We ran DFT (LDA) on cubic Cs2KMnF6 and found that its bulk modulus B0 is 49 GPa. When stannite-type CZGSe is calculated with r²SCAN+D3, the E_f is -0.4 eV/atom. When B2 RhGa (Pm-3m, No. 221) is calculated with vdW-DF-cx, the average volume per atom is 14 Å3/atom. In the lab, RhGa (Pm-3m) shows a volume of 13.55 Å³/atom (diffraction). We ran PBE+D3 on monoclinic RhSi (rhodium silicide) (P21/c, No. 14) and found that its average volume per atom is 13 Å3/atom. In the lab, it shows a volume of 13.04 Å³/atom (diffraction). We ran AM05 on rhombohedral NaInSe2 (sodium indium selenide) (R-3m, No. 166) and found that its length of lattice vector a is 3.983 Å and its lattice parameter c is 21.073 Å. In experiments on it, a = 3.972, c = 20.89 Å (powder, X-ray diffraction). When tetragonal BaNd2ZnO5 (barium neodymium zinc oxide) (I4/mcm, No. 140) is calculated with DFT-r2SCAN, the average volume per atom is 15 Å3/atom. As measured, BaNd2ZnO5 (I4/mcm) has a volume of 14.72 Å³/atom (diffraction). We ran HSEsol on YAG (yttrium aluminum garnet) (Ia-3d, No. 230) and found that its total (electronic + ionic) dielectric constant is 11. Experimentally, Y3Al5O12 (Ia-3d) has a static permittivity of 10.6 (300 K, whispering-gallery modes). When spinel CuRh2S4 (Fd-3m) is calculated with r²SCAN+D3, the E_f is -0.6 eV/atom.